We ran PBE on SrHfO3 (Pm-3m, cubic) (fixed SrTiO3 cell) and found that its mean clamped-ion dielectric constant is 4.380, its direction-averaged n(0) is 2.093 and its birefringence Δn (ne − no) is 0.000. As measured, PtHg (P4/mmm) has a volume of 16.88 Å³/atom (diffraction). When L10 PtHg is calculated with PET-OMat-S (machine-learned potential), the atomic volume is 18.2 Å3/atom. We ran PBE on ilmenite-type NiTiO3 (-1.2% [1-100] uniaxial strain) (remark: doubtful) and found that its hole effective mass mh* harmonically averaged over directions is 1.674 m0. When Zr4CSb4 (I4/mmm, tetragonal) is calculated with PBEsol, the atomic volume is 29.9 Å3/atom. We ran PET-OMAD-S (machine-learned potential) on CaPb2Bi2 (P-3m1) (remark: without LO-TO splitting) and found that its highest optical phonon frequency at Γ is 110 cm-1. When GaScAl2O6 (R3) is calculated with PBEsol, the lattice parameter a is 4.985 Å, the lattice parameter c is 13.36 Å, the mass density is 4.586 g cm⁻³, the avg. NN distance rNN is 1.913 Å, the d_min(Al–first shell) is 1.885 Å and the distance from Al to its farthest first-shell neighbor is 2.003 Å. When TlBiSe2 (R-3m, rhombohedral) (fixed TlBiS2 cell) is calculated with r²SCAN (remark: without LO-TO splitting), the highest optical phonon frequency at Γ is 161 cm-1. When InGa5N6 (Cm) (+3% uniaxial strain along [100]) is calculated with PBEsol, the conduction-band effective mass is 0.13 m0. We ran LDA on Ti3TaSi8 (C222, orthorhombic) and found that its atomic volume is 13.6 Å3/atom. When GeSb2S4 (R3m, rhombohedral) (under biaxial strain of -0.8% in the (0001) plane) is calculated with rev-vdW-DF2, the atomic volume is 23.1 Å3/atom. We ran PBEsol on Co3Pt2Cu3 (P4mm, tetragonal) and found that its formation energy from the elements is -0.04 eV/atom. We ran LDA on MgZnO2 (P4/mmm) and found that its conduction-band effective mass is 0.25 m0. We ran SevenNet-l3i5 (machine-learned potential) on PbAl2SnO6 (P-3m1, trigonal) and found that its formation energy from the elements is -1.94 eV/atom. We ran PBE on BaCaSi4 (P-3m1) and found that its single-crystal elastic constant C33 is 68.82 GPa and its single-crystal elastic constant C44 is 42.15 GPa. When TaVCSi (R3m, rhombohedral) is calculated with TPSS (remark: doubtful: it includes the strain energy of another functional's geometry), the formation energy from the elements is -0.44 eV/atom. When Nb3Sn (Pm-3m, cubic) (-1.5% equibiaxial strain in (111), other strain components zero) is calculated with PBEsol (remark: doubtful), the average electron speed at the Fermi level is 3.122 10⁵ m/s. When Cu3CSe (Amm2) (-0.8% uniaxial strain along [010]) is calculated with PBE, the distance from Cu to its farthest first-shell neighbor is 2.058 Å and the average Poisson strain is 0.345 %. When Nb3WO8 (Cmmm, orthorhombic) (under biaxial strain of +2% in the (010) plane) is calculated with r²SCAN, the density of states N(E) averaged over approximately EF ± 0.4 eV is 0.435 states/eV per atom, the strain energy per atom is 16.60 meV atom⁻¹ and the mean in-plane stress σ∥ (positive = tensile) is 11.23 GPa. We ran r2SCAN+rVV10 on Al4TeSe2S (P3m1, trigonal) and found that its calculated bandgap is 0.82 eV. When Co3NiSi4 (R3, rhombohedral) is calculated with RPBE, the density of states N(E) averaged over approximately EF ± 0.2 eV is 0.391 states/eV per atom. We ran MACE-MPA-0+D3(BJ) (machine-learned potential) on CaTaSbO6 (F-43m, cubic) and found that its lowest q = 0 optical phonon frequency ν_opt (minus sign if imaginary) is -180.5 cm-1. Measurements on TaC (Fm-3m) find a bulk modulus of 344 GPa (room-temperature experiment of Brown et al. 1966). When TaC (P-62m) is calculated with LDA, the bulk elastic modulus is 290 GPa. We ran PBEsol on Al3InN4 (I4/mmm, tetragonal) and found that its lowest q = 0 optical phonon frequency ν_opt (minus sign if imaginary) is 191.7 cm-1. When HfO2 (P21/c) is measured, the Debye temperature is 484 K (polycrystal, from elastic constants, from sonic-resonance elastic moduli). We ran r²SCAN on o-HfO2 (Pca21, orthorhombic) and found that its Debye temperature ΘD from the average sound velocity is 500.3 K. We ran mBJ on CdHg2S3 (Imm2, orthorhombic) and found that its calculated minimum direct band gap is 1.245 eV. When W4S3Se4Te (Cm, monoclinic) is calculated with r2SCAN+D3(BJ), the lattice parameter a is 26.78 Å, the b-axis length is 3.277 Å, the lattice parameter c is 5.664 Å, the mass density is 8.708 g cm⁻³, the avg. NN distance rNN is 2.473 Å and the lattice angle β of the conventional cell is 102.0 deg. When BN (hexagonal layered, P63/mmc) is measured, the smallest direct gap is 6.36 eV (film, 300 K, photocurrent excitation spectroscopy). When BN (P63/mmc, hexagonal) (under biaxial strain of +1% in the (0001) plane) is calculated with GW (G0W0 from PBE), the calculated minimum direct band gap is 5.187 eV. We ran PBE on Ge5Si3 (P3m1) and found that its atomic volume is 22.6 Å3/atom. In experiments on AlAs (zinc blende, F-43m), the smallest direct gap is 2.9 eV (photoresponse of surface barrier contact). When wurtzite AlAs is calculated with revPBE, the calculated minimum direct band gap is 1.853 eV. When CuZrN2 (R-3m, rhombohedral) is calculated with PBE, the atomic volume is 11.2 Å3/atom. We ran PBE+U on Ba2LaMn2O7 (I4/mmm, tetragonal) and found that its largest local spin magnetic moment μ_spin is 3.580 μB. We ran SevenNet-l3i5 (machine-learned potential) on CdMnSeTe (Cm, monoclinic) and found that its formation energy from the elements is -0.40 eV/atom.